{"compound": "NaPt3P", "space_group": "P4/nmm", "method": "PBEsol", "volumetric mass density [g/cm^3]": 12.69, "formation energy with respect to competing phases [meV/atom]": 38, "D(EF) [per eV per atom]": 0.18}
{"compound": "Ag2HgSnSe2S2", "space_group": "C2, #5", "method": "r2SCAN+rVV10", "E_f [eV atom⁻¹]": -0.3}
{"compound": "LiIn2PTe2", "space_group": "I-4m2, #119", "system": "temperature: 300", "method": "Boltzmann equation in the hybrid HSE06", "average lattice thermal conductivity at 300 K from the Boltzmann transport equation (HSE06) [W/(m·K)]": 8.81, "lattice contribution to the thermal conductivity at 300 K, minimized over direction (Boltzmann equation, HSE06 hybrid functional) [W/(m·K)]": 3.47, "highest-to-lowest directional ratio of lattice thermal conductivity κl at 300 K obtained by solving the BTE with HSE06": 3.31, "average fractional linewidth Γ/ω at T = 300 K from the HSE06 phonon BTE [%]": 0.82, "HSE06 BTE fraction of phonon thermal conductivity arising from intermode tunneling at 300 K [%]": 0.63}
{"compound": "Hg2SnS4", "space_group": "I-42m, #121", "method": "r2SCAN+rVV10", "magnetization M [Bohr magnetons per atom]": 0.0}
{"compound": "Zr3Zn", "space_group": "P4/mmm, #123", "method": "r²SCAN", "volumetric mass density [g/cm^3]": 6.69, "cohesive energy per atom [eV atom⁻¹]": 4.76, "D(EF) [per eV per atom]": 1.012}
{"compound": "Ba2HfSi2O8", "space_group": "P-3, #147", "method": "HSE06", "calculated minimum direct band gap [eV]": 5.92, "calculated band gap including spin-orbit coupling [eV]": 5.78}
{"compound": "Ca3Co2O6", "space_group": "R-3c, #167", "method": "HSE06", "calculated minimum direct band gap [eV]": 2.43, "observed": "Ca3Co2O6 (R-3c): band gap = 1.55 eV (film, 100 nm, optical absorption)"}
{"compound": "ZnAl2ZrN4", "space_group": "Pc", "method": "r²SCAN", "volumetric mass density [g/cm^3]": 4.65, "cohesive energy per atom [eV atom⁻¹]": 5.51}
{"compound": "In2AlSb3", "space_group": "I-4m2, #119", "method": "HSE06", "calculated bandgap [eV]": 0.9}
{"compound": "CdSnP2 (cadmium tin phosphide)", "space_group": "P-4m2, #115", "system": "temperature: 300", "method": "Boltzmann equation in PET-MAD, on a structure that the potential relaxed and DFT didn't", "relative coherence contribution to the lattice thermal conductivity at 300 K (BTE, machine-learned potential) [%]": 0.12, "MLIP-BTE ratio of four-phonon to total scattering for heat-conducting modes at T = 300 K [%]": 18.8, "Λ50 at 300 K (phonon BTE, MLIP) [nm]": 212.4, "aa component of the lattice thermal conductivity tensor at 300 K (phonon Boltzmann equation, ML interatomic potential) [W/(m·K)]": 21.40, "b-axis lattice thermal conductivity at 300 K (machine-learned interatomic potential, phonon BTE) [W/(m·K)]": 21.40, "c-axis phonon thermal conductivity κph at T = 300 K (Boltzmann transport equation, MLFF) [W/(m·K)]": 20.14, "observed": "CdSnP2 (chalcopyrite, I-42d): thermal conductivity = 14 W/(m K) (300 K)"}
{"compound": "Ge2Si5As5", "space_group": "P2/m", "method": "r2SCAN0", "E_f [eV atom⁻¹]": -0.1}
{"compound": "MgMo2N2S2", "space_group": "P-3m1, #164", "method": "HSE06", "magnetization M [Bohr magnetons per atom]": 0.0}
{"compound": "MgPdSn", "space_group": "F-43m, #216", "system": "wavelength: 633, thickness: 10", "method": "PBEsol", "CIE a*": 1, "CIELAB yellow-blue coordinate b*": 57, "C* value in CIELAB colour space": 57, "total solar absorptance of a smooth, flat surface [%]": 23, "T_vis (daylight, 10 nm thick film) [%]": 72, "photon-energy span of the hyperbolic band [eV]": 0.00}
{"compound": "ZrAu3", "space_group": "Pmmn", "system": "(010) surface", "method": "r2SCAN+rVV10", "work function Φ [eV]": 4.7}
{"compound": "Cu3TaTe2Se2", "space_group": "Cmm2", "method": "HSE06", "calculated bandgap [eV]": 2.0}
{"compound": "Ca5Sm2Rh", "space_group": "R-3m", "method": "r²SCAN", "photon-energy span of the hyperbolic band [eV]": 0.00, "C* value in CIELAB colour space": 7, "L*": 77, "CIE a*": 3, "CIELAB yellow-blue coordinate b*": 6, "lowest principal plasma energy [eV]": 2.93}